Simulation summary

Q: What does DFT (PBEsol) give for magnesium aluminate spinel (space group Fd-3m, cubic) (uniaxial strain ∥ [001]: -1%) (remark: doubtful)?
A: The hole mass (harmonic mean over directions) is 3.339 m_e.

Q: What does DFT (PBEsol) give for Ir2CuAl (space group P3m1)?
A: The elastic constant C13 is 134.0 GPa, the elastic constant C33 is 441.3 GPa, the elastic constant C44 is 91.62 GPa, the Drude plasma energy (mean over directions) is 4.851 eV, the Drude plasma energy (in the basal plane) is 5.320 eV and the Drude plasma energy (along c) is 3.741 eV.

Q: What does DFT (r2SCAN) give for rock-salt TaC (space group Fm-3m) (at 8 GPa)?
A: The resistivity at 300 K is 17.4 μΩ cm.
Experimentally, TaC (NaCl type, Fm-3m) at ambient pressure has a resistivity of 30 μΩ cm.

Q: What does DFT (r2SCAN) give for rutile tin dioxide (-2.4% biaxial (001) strain at constant perpendicular cell length)?
A: The mean electron mass is 0.23 electron masses.
When unstrained SnO2 (P42/mnm) is measured, the electron mass is 0.3 m_e (density-of-states).

Q: What does PBE+D4 give for C (space group Fd-3m) (-0.8% uniaxial strain along [001])?
A: The computed band gap is 4.31 eV.
In the lab, unstrained C (diamond, Fd-3m) shows a band gap of 5.47 eV.

Q: What does PET-OMAD-S (machine-learned potential) give for CuSe2 (space group Pa-3)?
A: The longitudinal speed of sound in a polycrystal is 4.010 km/s, the transverse speed of sound in a polycrystal is 1.858 km/s and the elastic Debye temperature is 236.2 K.
Measurements on it find a Debye temperature of 250 K (calorimetric, low-temperature specific heat).

Q: What does LDA (VWN) give for AuGa2 (space group Fm-3m, cubic) (+3% biaxial (001) strain at constant perpendicular cell length)?
A: The density of states within about 0.2 eV of the Fermi level is 0.333 states/eV per atom and the mean Fermi velocity is 10.94 10⁵ m/s.

Q: What does GW (G0W0 from PBE) give for wurtzite AlN (space group P63mc)?
A: The computed band gap is 5.65 eV.
In experiments on AlN (P63mc), the band gap is 6.05 eV (2H, direct).

Q: What does DFT (r2SCAN) give for NbMo2CN2 (space group P-6m2, hexagonal)?
A: The volume is 10.4 Å³ per atom.

Task: estimate the BLYP+D3 result for CsO (cesium peroxide) (space group Immm, orthorhombic) ((001)-plane biaxial strain: +1.2%).
Answer: energy relative to the unstrained cell 0.974 meV/atom and mean in-plane stress, positive in tension 0.444 GPa

Task: estimate the PBE+D4 result for LiMg2Ag3 (space group P-3m1).
Answer: density of states within about 0.4 eV of the Fermi level 0.293 states/eV per atom and energy of mixing from MgAg and LiAg in the Pm-3m structure 0.042 meV/atom

Task: estimate the DFT (PBEsol) result for Ga2Ge (space group I4/mcm, tetragonal) (remark: without LO-TO splitting).
Answer: top optical phonon 185 cm⁻¹